Simulation summary

Within r2SCAN, a (110)-oriented surface of zinc blende Sn0.5Ge0.5 (slab thickness 11.0 Å, H-passivated) is found to have a computed bandgap of 0.59 eV. Within LDA, Si at the Ga position (Si_Ga) (next to 1 As and 3 Sb) in CuPt-type GaAs0.5Sb0.5 (site fraction 1/14) (remark: doubtful) is found to have a density of states within about 0.4 eV of the Fermi energy of 0.119 states/eV per atom. An atomically thin sheet of TaSnSe4 (space group P2/m, monoclinic) (1L) was studied in vdW-DF-C09, where its cleavage energy Ecl equals 0.41 J m-2. Cs2NO8I (space group I-4m2, tetragonal) was studied in LDA, where its average volume per atom equals 18.0 Å³ per atom. MgTaVO6 (space group Amm2, orthorhombic) was studied in r2SCAN, where its bulk elastic modulus equals 65 GPa. In at the Si position (In_Si) (site 5 of 7) in ordered Sn0.125Si0.875C (space group P3m1, trigonal) (doped with 14.3% indium) was studied in PBEsol (remark: doubtful), where its M_tot per cell equals 0.129 Bohr magnetons and its largest local magnetic moment (spin contribution) equals 0.062 Bohr magnetons. Within HSE06+D3(BJ), an atomically thin sheet of tetradymite-type Sb2SeTe2 (1L) is found to have a conduction band minimum below the vacuum level of 4.14 eV. A (11-20)-oriented surface of MgY2C2 (space group P-6m2, hexagonal) (7.5 Å slab) was studied in PET-OMat-S (machine-learned potential), where its γ_surf equals 0.91 J m-2. Within HSE06@PBE, an atomically thin sheet of Cd2In2O5 (space group P-3m1, trigonal) (1L) is found to have an ionization potential (IP) of 8.87 eV. A (001) slab of cesium chloride (approx. thickness 14 Å, Ag instead of the outermost Cs) was studied in PBEsol, where its ionization potential (IP) equals 7.03 eV. An atomically thin sheet of MoReS3Se (space group Pm, monoclinic) (1L) was studied in PET-MAD-S 1.6 (machine-learned potential) (remark: doubtful: it includes the strain energy of another functional's geometry), where its formation energy per atom equals -0.62 eV atom⁻¹. GePbCSn (space group P3m1, trigonal) was studied in PET-OMAD-S (machine-learned potential), where its average volume per atom equals 23.3 Å³ per atom. chalcopyrite CuBSe2 (space group I-42d, tetragonal) was studied in PBEsol0, where its computed bandgap equals 2.98 eV. VTaC2 (space group P4/mmm, tetragonal) was studied in r2SCAN, where its density of states within about 0.2 eV of the Fermi energy equals 0.486 states/eV per atom, its avg. Fermi velocity vF equals 5.396 10⁵ m/s, its VRH shear modulus G equals 230.4 GPa, its VRH Young's modulus equals 558.3 GPa, its elastic modulus C11 equals 631.6 GPa and its elastic modulus C12 equals 214.2 GPa. The (11-20) surface of ilmenite-type MgSnO3 (space group R-3) (10.5 Å film) was studied in LDA, where its conduction band minimum below the vacuum level equals 5.69 eV. A neutral Mg antisite on the Na site (Mg_Na) in NaMgAs (space group P4/nmm, tetragonal) ((001)-oriented, in-plane biaxial strain of -2.4%, supercell size 24 atoms) was studied in PBE, where its computed occupied-unoccupied gap equals 0.000 eV. Within PBEsol, a neutral vacant In site (Vac_In) (next to 4 Sb) in In3AsSb2 (space group P3m1, trigonal) (simulation box of 24 atoms) (remark: doubtful) is found to have a density of states within about 0.4 eV of the Fermi energy of 0.353 states/eV per atom. The (100) surface of LaYSi (space group I4/mmm) (4.4 Å film) was studied in optB88-vdW, where its electron work function equals 1.75 eV. A sheet of InB2N3 (space group R-3c) (1 layer) was studied in rev-vdW-DF2, where its conduction band minimum below the vacuum level equals 2.41 eV. Ga6As3PN2 (space group P1, triclinic) was studied in LDA, where its formation energy per atom equals -0.44 eV atom⁻¹. S at the Se position (S_Se) (site 3 of 3) in a sheet of arsenic(III) selenide (site fraction 1/18) was studied in PBE, where its computed largest energy gap near the Fermi level equals 0.664 eV and its computed occupied-unoccupied gap equals 0.664 eV. ordered Na0.5Li0.5NbN2 (space group P2/m, monoclinic) was studied in PBEsol, where its ρ equals 5.082 g cm⁻³, its average nearest-neighbour interatomic distance equals 2.163 Å, its average distance d_avg from Na to the 6 nearest atoms equals 2.395 Å and its average distance d_avg from Li to the 6 nearest atoms equals 2.382 Å. Experiment gives TiS2 (C2/m) a volume of 39.12 Å³/atom (diffraction). Within PBE, TiS2 (space group I-42d) is found to have an average volume per atom of 26.8 Å³ per atom. Within PBE, CoCuAl2 (space group P4/mmm, tetragonal) is found to have a net magnetization of 0.12 μB/atom.